{"compound": "orthorhombic ZnMg₄S₂Se₃", "space_group": "Imm2, No. 44", "system": "+1.5% biaxial strain parallel to (001)", "method": "PET-MAD-S 1.6 (machine-learned potential)", "energy difference ΔE with respect to the unstrained lattice [meV atom⁻¹]": 1.893, "average in-plane stress (tensile positive) [GPa]": 0.816}
{"compound": "tetragonal SnIn₂AgAu₂", "space_group": "P4̄m2, No. 115", "system": "-2.25% biaxial strain parallel to (001), zero out-of-plane strain", "method": "rMS-RPBEl", "mean density of states in a window of roughly ±0.2 eV centred on E_F [states/eV per atom]": 0.344, "average in-plane stress (tensile positive) [GPa]": -3.845}
{"compound": "NbFe2", "space_group": "I4/mmm", "method": "PET-OMat-S (machine-learned potential)", "ΔE_f [eV/atom]": -0.01, "experimental value": "NbFe2 (C14 Laves (MgZn2 type), P63/mmc): formation enthalpy -40.8 kJ/mol (drop solution calorimetry)"}
{"compound": "hexagonal Ge₃C", "space_group": "P6̄m2, No. 187", "method": "GGA-PBEsol", "remark": "doubtful", "mean density of states in a window of roughly ±0.2 eV centred on E_F [states/eV per atom]": 0.240}
{"compound": "tetragonal AgPrO", "space_group": "P4/nmm, No. 129", "method": "MACE-MPA-0 (machine-learned potential)", "lowest zone-center optical phonon frequency (negative if imaginary) [cm-1]": 43.94}
{"compound": "triclinic GaAl₃Ba₂O₈", "space_group": "P1, No. 1", "method": "GGA-PBEsol", "remark": "doubtful: the cell and its end members may not have kept one structure", "ΔH_mix relative to BaAl₂O₄ (C2) and BaGa₂O₄ (C2) [meV atom⁻¹]": 3.772}
{"compound": "CaZn5S4Te2", "space_group": "P3m1", "method": "GGA-PBEsol", "remark": "doubtful: the gap is so narrow that the bands may be crossed or inverted", "calculated E_g (direct) [eV]": 0.140}
{"compound": "tetragonal Sn₂Zr₃Sc", "space_group": "P4̄m2, No. 115", "method": "revTPSS", "mean density of states in a window of roughly ±0.2 eV centred on E_F [states/eV per atom]": 0.893}
{"compound": "rhombohedral Zn₄HgS₄Te", "space_group": "R3m, No. 160", "method": "GGA-PBEsol", "B_0 [GPa]": 66}
{"compound": "rhombohedral Zn₃Be₂S₂Se₃", "space_group": "R3m, No. 160", "method": "SOGGA", "calculated E_g (direct) [eV]": 2.022}
{"compound": "monoclinic Sr₂Ba₄Te₅S", "space_group": "Cm, No. 8", "method": "HSE", "volume per atom [A^3/atom]": 39.7}
{"compound": "Heusler Rh2CuSn", "space_group": "Fm-3m", "method": "PET-OMat-S (machine-learned potential)", "lowest zone-center optical phonon frequency (negative if imaginary) [cm-1]": 157.5}
{"compound": "trigonal Ti₂C", "space_group": "P3̄m1, No. 164", "method": "LAK", "ΔE_f [eV/atom]": -0.68}
{"compound": "tetragonal CuAg₅", "space_group": "P4/mmm, No. 123", "method": "GGA-PBEsol", "mean density of states in a window of roughly ±0.2 eV centred on E_F [states/eV per atom]": 0.275, "isotropically averaged Drude plasma energy [eV]": 8.799, "Drude plasma frequency for light polarized in the basal plane [eV]": 8.858, "c-axis unscreened plasma energy [eV]": 8.680, "⟨ρλ⟩ (orientational average) [10⁻¹⁶ Ω m²]": 8.303, "resistivity–mean free path product in the basal plane [10⁻¹⁶ Ω m²]": 8.049}
{"compound": "tetragonal InPtRhHf", "space_group": "I4̄m2, No. 119", "method": "GGA-PBEsol", "volume per atom [A^3/atom]": 16.7}
{"compound": "triclinic Sn₂BeMgP₂As₂", "space_group": "P1, No. 1", "method": "GGA-PBEsol", "remark": "without LO-TO splitting", "highest-frequency Γ mode without LO–TO splitting [cm-1]": 543}